First-principles data

We ran r2SCAN+SOC on a neutral S vacancy (site 3 of 3) in Hg2Zn2S3Se (space group Pm) (32-atom cell) and found that its theoretical widest DOS gap near the Fermi level E_F is 1.421 eV and its theoretical energy of the lowest unoccupied state relative to the highest occupied state is 1.421 eV.

We ran DD-RSH-CAM on In3GaO6 (space group #148) and found that its theoretical widest DOS gap near the Fermi level E_F is 4.165 eV and its theoretical energy of the lowest unoccupied state relative to the highest occupied state is 4.165 eV.

We ran HSE06 on Cu2HgSnTe4 (space group #121) and found that its theoretical widest DOS gap near the Fermi level E_F is 0.349 eV and its theoretical energy of the lowest unoccupied state relative to the highest occupied state is 0.349 eV.

When ScIn7N8 (space group #12) is calculated with HSE06, the theoretical widest DOS gap near the Fermi level E_F is 1.315 eV and the theoretical energy of the lowest unoccupied state relative to the highest occupied state is 1.315 eV.

We ran r2SCAN on a Ge(P)^× center in NaGeP (space group #156) (72-atom simulation cell) and found that its theoretical widest DOS gap near the Fermi level E_F is 0.536 eV and its theoretical energy of the lowest unoccupied state relative to the highest occupied state is 0.155 eV.

When a Va(Re)^× center in Rb2ReCl6 (space group #225) (36-atom simulation cell) is calculated with HSE06 (remark: not the ground state), the theoretical widest DOS gap near the Fermi level E_F is 0.959 eV, the theoretical energy of the lowest unoccupied state relative to the highest occupied state is 0.000 eV, the net spin magnetisation per cell is 5 μ_B and the maximum local spin moment is 1.557 μ_B.

When a Hg(In) center (site 3 of 3) in In3GaSe4 (space group #8) (1 of 12 replaced) is calculated with HSE06+D3(BJ), the theoretical widest DOS gap near the Fermi level E_F is 0.982 eV and the theoretical energy of the lowest unoccupied state relative to the highest occupied state is 0.000 eV.

We ran r2SCAN on a Si(Ga) center (6-fold site) in YSc5Ga2N8 (space group #8) (1 of 6 replaced) and found that its theoretical widest DOS gap near the Fermi level E_F is 1.029 eV and its theoretical energy of the lowest unoccupied state relative to the highest occupied state is 0.000 eV.

We ran TPSSh on Ga8P7As (space group #42) and found that its theoretical widest DOS gap near the Fermi level E_F is 2.100 eV and its theoretical energy of the lowest unoccupied state relative to the highest occupied state is 2.100 eV.

When Sc2GeSb2Te7 (space group #164) is calculated with MN12-SX, the theoretical widest DOS gap near the Fermi level E_F is 0.793 eV and the theoretical energy of the lowest unoccupied state relative to the highest occupied state is 0.793 eV.

As measured, Cd0.5Zn0.5S0.5Se0.5 (wurtzite, P63mc) has a band gap of 2.43 eV (film, 300 K, optical transmission). We ran B3LYP on a neutral S vacancy (site 3 of 4) in CdZnSSe (space group R3m) (48-atom cell) and found that its theoretical widest DOS gap near the Fermi level E_F is 1.909 eV and its theoretical energy of the lowest unoccupied state relative to the highest occupied state is 1.909 eV.

When Bi2Si3O9 (space group #176) is calculated with DD-RSH-CAM, the theoretical widest DOS gap near the Fermi level E_F is 6.894 eV and the theoretical energy of the lowest unoccupied state relative to the highest occupied state is 6.894 eV.

When a Mo(Al) center (6-fold site) in brownmillerite-type dicalcium aluminate (1 of 8 replaced) is calculated with HSE06, the theoretical widest DOS gap near the Fermi level E_F is 2.889 eV, the theoretical energy of the lowest unoccupied state relative to the highest occupied state is 2.889 eV and the net spin magnetisation per cell is 3 μ_B.

When MgCd5Te6 (space group #146) is calculated with DD-r2SCANH, the theoretical widest DOS gap near the Fermi level E_F is 2.226 eV and the theoretical energy of the lowest unoccupied state relative to the highest occupied state is 2.226 eV.

When nickel germanate (space group #227) is calculated with GAM, the theoretical widest DOS gap near the Fermi level E_F is 0.655 eV and the theoretical energy of the lowest unoccupied state relative to the highest occupied state is 0.655 eV.

When a Sb(Pt) center in a sheet of HfSnPtS6 (1 of 4 replaced) is calculated with r2SCAN, the theoretical widest DOS gap near the Fermi level E_F is 0.796 eV and the theoretical energy of the lowest unoccupied state relative to the highest occupied state is 0.000 eV.

When Al0.2Ga0.8As (alloy, F-43m) is measured, the band gap is 1.7 eV (film, host layers of quantum well solar cell). When a Ga(Al)^× center in Ga4AlAs5 (space group #119) (50-atom simulation cell) is calculated with HSE06@PBE, the theoretical widest DOS gap near the Fermi level E_F is 1.411 eV and the theoretical energy of the lowest unoccupied state relative to the highest occupied state is 1.411 eV.

Measurements on LiTaO3 (R3c) find a band gap of 4.7 eV. We ran HSE06 on ferroelectric lithium tantalate and found that its theoretical widest DOS gap near the Fermi level E_F is 5.296 eV and its theoretical energy of the lowest unoccupied state relative to the highest occupied state is 5.296 eV.

When a Cl(S) center (site 1 of 8) in BeCdZn2S4 (space group #8) (1 of 16 replaced) is calculated with HSE06 (remark: doubtful), the theoretical widest DOS gap near the Fermi level E_F is 1.595 eV, the net spin magnetisation per cell is 0.500 μ_B and the maximum local spin moment is 0.067 μ_B.

When W2S3Se (space group #44) is calculated with GAM, the theoretical widest DOS gap near the Fermi level E_F is 0.971 eV and the theoretical energy of the lowest unoccupied state relative to the highest occupied state is 0.971 eV.

We ran PBEsol on a Be(As)^× center (8-fold site) in RbBe4As3 (space group #123) (64-atom simulation cell) and found that its theoretical widest DOS gap near the Fermi level E_F is 0.202 eV and its theoretical energy of the lowest unoccupied state relative to the highest occupied state is 0.000 eV.

We ran HSE06 on In2AlP2As (space group #8) and found that its theoretical widest DOS gap near the Fermi level E_F is 1.742 eV and its theoretical energy of the lowest unoccupied state relative to the highest occupied state is 1.742 eV.

When a Pt(Ni)^× center in Sr2PtNiO6 (space group #148) (40-atom simulation cell) is calculated with HSE06, the theoretical widest DOS gap near the Fermi level E_F is 0.453 eV and the theoretical energy of the lowest unoccupied state relative to the highest occupied state is 0.453 eV.

We ran vdW-DF2 on Hf substituting for Sc (next to 5 Br and 1 Co) in Sc7CoBr12 (space group R-3) (14.3% Hf) and found that its theoretical widest DOS gap near the Fermi level E_F is 1.423 eV and its theoretical energy of the lowest unoccupied state relative to the highest occupied state is 0.297 eV.

We ran PBEsol on chromium dinitride (space group #187) and found that its theoretical widest DOS gap near the Fermi level E_F is 0.641 eV and its theoretical energy of the lowest unoccupied state relative to the highest occupied state is 0.641 eV.

When a P(S) center (site 1 of 4) in Bi3InS6 (space group #36) (1 of 24 replaced) is calculated with r2SCAN+D3(BJ), the theoretical widest DOS gap near the Fermi level E_F is 1.002 eV and the theoretical energy of the lowest unoccupied state relative to the highest occupied state is 0.512 eV.

When a Se(S)^× center (site 2 of 4) in MgZn3S2Se2 (space group #156) (64-atom simulation cell) is calculated with HSE06, the theoretical widest DOS gap near the Fermi level E_F is 2.481 eV and the theoretical energy of the lowest unoccupied state relative to the highest occupied state is 2.481 eV.

We ran r2SCAN+rVV10 on a Tl(Sn)^× center in thallium tin trichloride (space group #148) (30-atom simulation cell) and found that its theoretical widest DOS gap near the Fermi level E_F is 1.485 eV and its theoretical energy of the lowest unoccupied state relative to the highest occupied state is 0.187 eV.

We ran HSE06 on Mg3CdZn2Se6 (space group #8) and found that its theoretical widest DOS gap near the Fermi level E_F is 2.542 eV and its theoretical energy of the lowest unoccupied state relative to the highest occupied state is 2.542 eV.

When an O(i)^× center in TlNiGaF6 (space group #149) (27-atom simulation cell) is calculated with r2SCAN+rVV10, the theoretical widest DOS gap near the Fermi level E_F is 2.957 eV and the theoretical energy of the lowest unoccupied state relative to the highest occupied state is 2.957 eV.

In experiments on Ag3AsO4 (P-43n), the optical gap is 1.55 eV (from a Tauc plot for direct transitions, at an unstated temperature, by diffuse reflectance, on a powder). When a Na(Ag) center in silver(I) arsenate (space group #161) (1 of 12 replaced) is calculated with HSE06, the theoretical widest DOS gap near the Fermi level E_F is 1.592 eV and the theoretical energy of the lowest unoccupied state relative to the highest occupied state is 1.592 eV.

In experiments on undoped TiO2 (rutile, P42/mnm), the band gap is 3.0 eV. We ran HISS on a Se(O) center in rutile (titanium dioxide) (1 of 32 replaced) and found that its theoretical widest DOS gap near the Fermi level E_F is 3.015 eV and its theoretical energy of the lowest unoccupied state relative to the highest occupied state is 3.015 eV.